First-principles data

With PBEsol+U, we obtain for smithsonite (ZnCO3) (#167) (-3% (11-20) biaxial strain) a theoretical min. direct gap of 5.078 eV.
With HSE06, we obtain for SnB2TiS6 (#148) a theoretical min. direct gap of 1.210 eV.
With mBEEF, we obtain for CdSnSSe (#187) a theoretical min. direct gap of 0.431 eV.
With HSE06, we obtain for BiBr3 (#12) (+1% biaxial (001) strain at constant perpendicular cell length) a theoretical min. direct gap of 3.489 eV.
With PBEsol, we obtain for Ga5P3Sb2 (I-4m2) a theoretical min. direct gap of 0.425 eV.
Calculations on Al3P2As (P3m1) with HSE06 yield a theoretical min. direct gap of 3.275 eV and a directionally averaged hole effective mass (harmonic mean) of 0.322 mₑ.
Experimentally, unstrained CdSnO3 (ilmenite, R-3) has a band gap of 3.07 eV. Calculations on ilmenite-type CdSnO3 (uniaxially strained by +0.75% along [11-20]) with evGW0@r2SCAN yield a theoretical min. direct gap of 2.750 eV.
Calculations on AgScGeO4 (#82) (fixed AgAlGeO4 cell) with HSE06 yield a theoretical min. direct gap of 3.962 eV.
Calculations on InAlPSb (#160) (fixed InAlAsSb cell) with HSE06 yield a theoretical min. direct gap of 0.198 eV.
With SCAN0, we obtain for LaCuSe2 (C2/m) a theoretical min. direct gap of 3.177 eV.
Calculations on Mg3HgZn2Te6 (#156) with HSE06 yield a theoretical min. direct gap of 1.517 eV.
With MVS, we obtain for Mg3Cd2HgTe6 (#156) a theoretical min. direct gap of 2.157 eV.
When BaS3 (P-421m) is measured, the optical gap is 2.6 eV (give or take 0.1, at room temperature, from a Tauc plot of transmittance, on a polycrystalline film). Calculations on BaS3 (#113) (+0.5% (001) biaxial strain) with HSE06 yield a theoretical min. direct gap of 2.518 eV, a strain energy of 0.247 meV atom⁻¹ and an average in-plane stress (σ_xx + σ_yy)/2 (tensile > 0) of 0.399 GPa.
Calculations on InGa2Al2As5 (#160) with HSE06 yield a theoretical min. direct gap of 1.244 eV.
In the lab, SnS2 (CdI2 type, P-3m1) shows a smallest direct gap of 2.88 eV (single crystal, forbidden direct transitions, optical absorption). Calculations on SnS2 (#166) with HISS yield a theoretical min. direct gap of 2.549 eV.
As measured, CaSe (Fm-3m) has a smallest direct gap of 4.9 eV (NaCl type, single crystal, 2 K, direct gap at X point). With DD-RSH-CAM, we obtain for rock-salt CaSe a theoretical min. direct gap of 4.568 eV.
Calculations on HfZr2SiC4 (#156) with HSE06 yield a theoretical min. direct gap of 1.696 eV.
Calculations on Ag2HgGeS2Se2 (#42) (fixed Ag2HgSnS2Se2 cell) with HSE12s yield a theoretical min. direct gap of 0.865 eV.
With B1WC, we obtain for MgSO4 (#82) (uniaxially strained by -1% along [001]) a theoretical min. direct gap of 7.449 eV, a strain energy of 0.118 meV atom⁻¹ and a uniaxial normal stress (compression negative) of -0.169 GPa.
With HSE06, we obtain for stannite Ag2CdSnS4 a theoretical min. direct gap of 1.399 eV.
Calculations on CdZn3Se3Te (#156) with LDA yield a theoretical min. direct gap of 0.199 eV.
With HSE06, we obtain for Cu3Sc3SiSe8 (P-4) (-3.6% biaxial strain in the (001) plane) a theoretical min. direct gap of 2.543 eV, a strain energy of 6.287 meV atom⁻¹ and an average in-plane stress (σ_xx + σ_yy)/2 (tensile > 0) of -1.149 GPa.
In experiments on unstrained CdS (wurtzite, P63mc), the band gap is 2.42 eV (at Γ). With mBJ, we obtain for wurtzite CdS (P63mc) (-0.5% uniaxial strain along [1-100]) a theoretical min. direct gap of 2.675 eV.
With PBEsol, we obtain for Rb2Li2PbO4 (#12) a theoretical min. direct gap of 1.790 eV.
Calculations on Sr3AsBi (#59) with r2SCANh+SOC yield a theoretical min. direct gap of 1.263 eV.
With HSE06, we obtain for CsK2ScP2O8 (#164) (uniaxially strained by +1.2% along [11-20]) a theoretical min. direct gap of 6.216 eV, a strain energy of 0.852 meV atom⁻¹ and a uniaxial normal stress (compression negative) of 1.528 GPa.
Calculations on Ga3AlP4 (#115) with WC yield a theoretical min. direct gap of 1.552 eV.
With HSE06, we obtain for Na3AuO (#221) (+3% (001) biaxial strain) a theoretical min. direct gap of 1.753 eV.
With DD-r2SCANH+SOC, we obtain for CdSn2O5 (#63) a theoretical min. direct gap of 3.433 eV.
Calculations on MgSiAsP (#24) with SOGGA yield a theoretical min. direct gap of 1.077 eV.
Calculations on CdZnS2 (#160) (uniaxially strained by -2.4% along [0001]) with WC yield a theoretical min. direct gap of 1.255 eV.
Calculations on Zn2STe (#160) with HSE06 yield a theoretical min. direct gap of 1.244 eV.